Simulation summary

Crystal	Symmetry	System	Functional	Remark	Result	experimental value
L21 AlCu2Zn	Fm-3m	-	r2SCAN	-	net magnetic moment μ 0.00 Bohr magnetons per atom	-
K2C2O4	Cmmm	-	r2SCAN	-	formation energy per atom -1.67 eV per atom	K2C2O4 (phase not stated): formation enthalpy = -1346 kJ/mol (298 K)
Bi3KTeTi3	Fmm2	-	r2SCAN	-	volume 26.4 Å^3/atom	-
MgCO3 (magnesium carbonate)	R32	-	HSE06	-	computed minimum direct band gap 7.20 eV	-
LiMg4InSn	P4/mmm	wavelength: 250, thickness: 10	PBEsol, for the best-conducting or the mean polarisation	above a zero of ε1 at 0.70 eV that is too damped to count	first plasmon energy E_p (best-conducting or mean polarisation) 11.29 eV	-
Au2P2Pb	Cmcm	-	r2SCAN+rVV10	-	density 10.57 g/cm^3; cohesive energy of the solid 3.72 eV per atom; density of states at the Fermi level 0.336 per eV per atom	-
Li2P2Zr	P-3m1	temperature: 600	scattering in proportion to the density of states in r2SCAN with spin-orbit coupling	-	Seebeck coefficient S at 600 K and zero doping for a scattering rate proportional to the density of states 47 μV/K	-
Ba3O5Zr	Amm2	-	HSE06	-	computed minimum direct band gap 4.24 eV	-
BeF4In2	Pnma	-	r2SCAN	-	net magnetic moment μ 0.00 Bohr magnetons per atom	-
BiLi	P4/mmm	-	r2SCAN	-	width of the transparency window above the lowest plasmon 0.00 eV; width of the photon-energy range with indefinite permittivity 1.17 eV; metric chroma (C*) 7; L* 86; CIELAB red–green component 7; CIE 1976 colour parameter b* 0.00	-
AgI6Rb2Sb	R-3	-	r2SCAN+rVV10	-	electron effective mass m* 0.32 mₑ	-
H2NTi2	P-3m1	-	phonons alone in r2SCAN, at 300 K	-	mean free path of conduction electrons at 300 K with the r2SCAN meta-GGA 6.7 nm	-
MgIn2S4 (magnesium indium sulfide)	P-3m1	-	r2SCAN+rVV10	-	formation energy per atom -1.02 eV per atom	-
YPtAs	P63/mmc	-	r2SCAN+rVV10	-	density 9.96 g/cm^3; formation energy with respect to competing phases -21 meV/atom; cohesive energy of the solid 5.89 eV per atom; density of states at the Fermi level 0.224 per eV per atom	-
Ga2O3 (gallium(III) oxide)	P1	-	r2SCAN	-	formation energy per atom -2.01 eV per atom	Ga2O3 (monoclinic, C2/m): formation enthalpy = -1089.1 kJ/mol (298 K)
IPTe2Zn4	I-4	-	HSE06	-	computed band gap 2.48 eV	-
AcCuOS	Cmme	-	r2SCAN+D4	-	net magnetic moment μ 0.00 Bohr magnetons per atom	-
In2LiTi	P4/mmm	-	r2SCAN	the magnetic order is undecided	largest site-resolved magnetic moment 0.37 Bohr magnetons; net magnetization 0.07 T; magnitude of the spin polarisation P at the Fermi energy 35 %; FM stabilisation energy against the most favourable competing order 1 meV per magnetic atom	-
HfMgRh2	Fm-3m	-	r2SCAN	-	ħω_p (minimum over directions) 3.09 eV; maximum directional plasma frequency ω_p,max 3.09 eV; Fermi velocity (RMS average) 5.22 10⁵ m/s; resistivity–MFP product 29.0 10⁻¹⁶ Ω m²; resistivity × electron MFP, best axis 29.0 10⁻¹⁶ Ω m²; product of bulk resistivity and mean free path along the least favourable axis 29.0 10⁻¹⁶ Ω m²	-
AlOCl (aluminium oxychloride)	Pmmn	-	vdW-DF3-opt2	-	volume 14.8 Å^3/atom	volume = 16.71 Å³/atom (diffraction)
Li2NO2V	Cmcm	-	r2SCAN+rVV10	-	net magnetic moment μ 0.00 Bohr magnetons per atom	-
GaGe2ScY4	Cmcm	-	r2SCAN, from the Fermi surface	-	mean plasma energy ħω_p 0.98 eV	-
thorianite (thoria)	-	-	r2SCAN with independent particles and HSE06's gap	-	reciprocal dispersive power 49.6	-
AgBr2Rb	Cmcm	-	r2SCAN+rVV10	-	computed Kane energy at the minimum direct band gap 1.06 eV	-